Simulation summary

## Ca-Sc-Co-Pb compound CaScCo2Pb2 (space group P-3m1)
GGA-PBEsol results
volume: 20 Å³ per atom

## wurtzite MgTe (space group P63mc)
AM05 results
volume: 34 Å³ per atom
measured: volume = 32.42 Å³/atom (diffraction)

## LiAu2Sn (space group Fm-3m)
mBEEF results
volume: 17 Å³ per atom

## indium monotelluride-II, (111) in-plane biaxial strain of +2.4%
rSCAN results
volume: 31 Å³ per atom
measured: unstrained InTe (Fm-3m): volume = 29.22 Å³/atom (diffraction)

## Al2B5N6P (space group R3m), (0001) in-plane biaxial strain of -1.5%
GGA-PBEsol results
volume: 8 Å³ per atom

## V3Fe (space group Pm-3n), -2.25% biaxial strain in the (001) plane
GGA-PBEsol results
volume: 12 Å³ per atom

## cesium strontium mercury chloride Cs2SrHgCl6 (space group Fm-3m)
LDA results
volume: 31 Å³ per atom

## KNa2H3 (space group Immm)
MACE-MPA-0 (machine-learned potential) results
volume: 17 Å³ per atom